First-principles data

Within vdW-DF3-opt2, hexagonal-diamond Ge (P63/mmc) (-1% uniaxial strain along [1-100]) is found to have a minimum optical phonon frequency ω_min at the Γ point (imaginary modes negative) of 29.88 cm-1.

Within DFT-PBEsol, hexagonal NbTiGe (P-62m) (remark: doubtful) is found to have a phonon contribution to the basal-plane electrical resistivity at room temperature of 103.1 μΩ cm, a ρc (phonon-limited, 300 K) of 164.2 μΩ cm, an EPC constant λ of 0.396 and a mean free path of electrons at room temperature of 2.552 nm.

Within DFT-r2SCAN, monoclinic V2Au (C2/m) (-1.6% uniaxial strain along [001]) (remark: without LO-TO splitting) is found to have an ω_max(Γ) of 308 cm-1.

orthorhombic Ti (Fddd) was studied in OFR2, where its volume equals 16.9 Å^3/atom. In experiments on Ti (P63/mmc), the volume is 17.66 Å³/atom (diffraction).

Within PBE0-1/3, cubic SiBr4 (I-43m) is found to have a calculated lowest direct bandgap of 7.023 eV.

Within DFT-PBEsol, RbBiSe2 (R-3m) is found to have a formation energy of -0.78 eV per atom.

Within DFT-r2SCAN, hexagonal SrZnSn (P63/mmc) is found to have a formation energy of -0.62 eV per atom.

Within HISS+SOC, Hf2PS2 (R-3m) is found to have a near-Fermi-level density of states (DOS, window half-width ≈ 0.2 eV) of 0.251 states/eV per atom.

half-Heusler TiPdSn (F-43m) was studied in DFT-HSE06, where its calculated bandgap energy equals 0.76 eV.

Within DFT-r2SCAN, tetragonal MgHgPb2P4 (I-4) is found to have a volume of 26.7 Å^3/atom.

SrCaRh2Sn2 (Imma) was studied in MS0, where its near-Fermi-level density of states (DOS, window half-width ≈ 0.4 eV) equals 0.636 states/eV per atom.

Within MACE-MPA-0 (machine-learned potential), tetragonal LaRhBN (P4/nmm) is found to have a volume of 14.0 Å^3/atom.

Within DFT-HSE06, CuAuAg4 (C2/m) is found to have a bulk modulus of 101 GPa.

Within DFT-r2SCAN, orthorhombic NiCuGa (Amm2) is found to have a cell length a of 4.047 Å, a unit-cell edge length b of 5.012 Å, a c-axis length of 8.264 Å, a theoretical density of 7.607 g/cm3 and an average nearest-neighbor distance of 2.403 Å.

Within DFT-r2SCAN, orthorhombic TiNiGe (Pnma) is found to have a minimum optical phonon frequency ω_min at the Γ point (imaginary modes negative) of 110.1 cm-1.

orthorhombic In2Ga3Sb2As3 (Imm2) was studied in DFT-PBEsol, where its minimum optical phonon frequency ω_min at the Γ point (imaginary modes negative) equals 36.07 cm-1.

NaBaAgSnTeS3 (P1) was studied in SCAN (remark: doubtful: it includes the strain energy of another functional's geometry), where its energy relative to the composition-weighted average of NaBaAgSnS4 and NaBaAgSnTe4 in their I-4 forms equals 16.21 meV per atom.

Y2ScAlO6 (R-3) was studied in DFT-PBEsol, where its bulk modulus equals 155 GPa.

Within DFT-HSE06, RbCaSbI6 (P312) (+0.75% biaxial strain in the (0001) plane) is found to have a minimum optical phonon frequency ω_min at the Γ point (imaginary modes negative) of 17.67 cm-1.

tetragonal NiCuN (P4/nmm) (at 12 GPa) was studied in DFT-PBEsol (remark: without LO-TO splitting), where its ω_max(Γ) equals 552 cm-1.

cubic SrLaAgIn (F-43m) was studied in AM05, where its near-Fermi-level density of states (DOS, window half-width ≈ 0.2 eV) equals 0.778 states/eV per atom and its avg. Fermi velocity vF equals 3.864 10⁵ m/s.

monoclinic HfZrNiS4 (Cm) was studied in DFT-HSE06, where its formation energy equals -1.53 eV per atom.

tetragonal FrGaO2 (I-42d) (on the lattice of FrInO2) was studied in TASK, where its calculated bandgap energy equals 3.65 eV.

Within MACE-MPA-0 (machine-learned potential), orthorhombic Ru7Pt (Fmm2) is found to have a bulk modulus of 346 GPa.